Experiment gives unstrained CuAl2 (I4/mcm) a bulk modulus of 117 GPa (powder, equation of state fit).
Task: estimate the DFT (PBE) result for copper dialuminide [Fm-3m] (lattice parameters set to PtAl$_{2}$ values).
Answer: bulk modulus 63 GPa

Task: estimate the PET-MAD-S 1.6 (machine-learned potential) result for ordered MgS$_{0.2}$Te$_{0.8}$ [I4/mmm].
Answer: shear modulus (Hill average) 30.38 GPa, Young's modulus (Hill average) 74.34 GPa, elastic constant C11 91.28 GPa, elastic constant C12 25.32 GPa, elastic constant C13 27.22 GPa and elastic constant C33 65.59 GPa

Task: estimate the DFT (PBEsol) result for Fe$_{3}$Co$_{2}$Pd [Cmmm] (lattice parameters set to Fe$_{3}$Co$_{2}$Ni values).
Answer: density of states within about 0.2 eV of the Fermi level 1.020 states/eV per atom, spin polarisation near the Fermi level -73.25 % and largest spin moment on one atom 2.788 μB

When unstrained BN (hexagonal, P63/mmc) is measured, the band gap is 5.95 eV (single crystal, direct, estimated from experiment).
Q: What does PBE0@PBE give for hexagonal boron nitride (ε_[0001] = -1.6%, uniaxial)?
A: The calculated band gap is 5.39 eV.

Task: estimate the mBJ result for Li2ZrMoO6 [R3].
Answer: calculated smallest direct gap 3.363 eV

Q: What does DFT (r2SCAN) give for HfSeTe [Cm] (ordered Cm structure with 54% unlike-atom pairs) (remark: doubtful: it includes the strain energy of another functional's geometry)?
A: The energy relative to the P3m1 order is 3.067 meV/atom.

Q: What does DFT (r2SCAN) give for Mg$_{2}$TiGeO$_{6}$ [R3] (under an applied pressure of 20 GPa)?
A: The hole mass (harmonic mean over directions) is 1.556 m_e.

Q: What does EAM (force field) give for Fe$_{2}$CuNi$_{5}$ [Pmmm] (ε$_{biax}$ = -0.5% in the (001) plane)?
A: The energy relative to the unstrained cell is 0.273 meV/atom and the mean in-plane stress, positive in tension is -0.791 GPa.

Q: What does PW91 give for Mg$_{2}$GeZn$_{2}$O$_{5}$ [R3m]?
A: The hole mass (harmonic mean over directions) is 4.073 m_e.

Q: What does MACE-MPA-0 (machine-learned potential) give for MgNb2O6 [P-421m] (+1.5% uniaxial strain along [110])?
A: The energy relative to the unstrained cell is 2.378 meV/atom and the uniaxial stress, positive in tension is 4.152 GPa.

Q: What does PET-OMat-S (machine-learned potential) give for MnFePtCo$_{9}$ [P3m1]?
A: The lowest optical phonon at the zone centre (negative if imaginary) is 93.83 cm⁻¹.

Task: estimate the rigid-ion Morse (force field) result for tetragonal perovskite barium titanate (ε$_{biax}$ = +1% in the (001) plane) (remark: doubtful).
Answer: lowest optical phonon at the zone centre (negative if imaginary) 188.7 cm⁻¹

Task: estimate the DFT (PBEsol) result for SnSiO4 [Cmmm].
Answer: density 5.862 g/cm³, mean distance to the nearest neighbour 1.839 Å, lattice constant a 6.276 Å, lattice constant b 6.437 Å, lattice constant c 2.956 Å and mean distance from the Sn site to its 6 nearest neighbours 2.040 Å

Task: estimate the PBE+D3(BJ) result for Nb4S3Se5 [P3m1] (+3% biaxial strain in the (0001) plane, other dimensions held).
Answer: energy relative to the unstrained cell 22.10 meV/atom and mean in-plane stress, positive in tension 5.777 GPa

In experiments on CdTe (F-43m), the hole mass is 0.66 m_e (zincblende, 77 K).
Task: estimate the DFT (PBE) result for zinc-blende cadmium telluride.
Answer: hole mass (harmonic mean over directions) 0.144 m_e

Task: estimate the HSE06@PBE result for a sheet of As2S3 (-1% uniaxial strain in its plane, at right angles to a shortest lattice vector).
Answer: calculated smallest direct gap 3.114 eV